Computed values

compound & symmetry & case & functional & remark & highest phonon wavenumber at q = 0 (without LO–TO splitting) [cm⁻¹] & expt. \\
\hline
Zr2ZnN & R-3m, #166 & - & PET-OMat-S (machine-learned potential) & without LO-TO splitting & 506 & - \\
Ti2NbV2Fe & C2/m, #12 & -4.5% biaxial strain in (100), no Poisson relaxation & DFT (r2SCAN) & without LO-TO splitting & 441 & - \\
KBaP & F-43m, #216 & - & PET-OMat-S (machine-learned potential) & without LO-TO splitting & 165 & - \\
CuAu-type CuInS2 & - & +3% biaxial strain in (110), no Poisson relaxation & DFT (r2SCAN) & without LO-TO splitting & 280 & unstrained CuInS2 (I-42d): highest zone-centre phonon 328 cm⁻¹ (infrared spectroscopy) \\
Cs3Ag3P2 & R-3m & - & PET-OMat-S (machine-learned potential) & without LO-TO splitting & 289 & - \\
Fe3Ga & Immm & -1% uniaxial strain along [010] & DFT (r2SCAN) & without LO-TO splitting & 294 & - \\
ordered Mg0.2Hg0.6Zn0.2Te & R3m, #160 & - & DFT (PBEsol) & without LO-TO splitting & 258 & - \\
LaCo2B2 & I4/mmm, #139 & -3% biaxial strain in (001), no Poisson relaxation & hybrid DFT (HSE06) & without LO-TO splitting & 663 & - \\
Na2NiSnTe4 & I-4, #82 & - & DFT (r2SCAN) & without LO-TO splitting & 249 & - \\
LaIrAs & I41md, #109 & - & DFT (r2SCAN) & without LO-TO splitting & 236 & - \\
B4CO4 & I-4 & - & DFT (PBEsol) & without LO-TO splitting & 1160 & - \\
Mg2SiO4 & P-3m1, #164 & (0001) plane strained biaxially by +0.5% & DFT (PBEsol) & without LO-TO splitting & 960 & unstrained Mg2SiO4 (Fd-3m): highest zone-centre phonon 834 cm⁻¹ (Raman) \\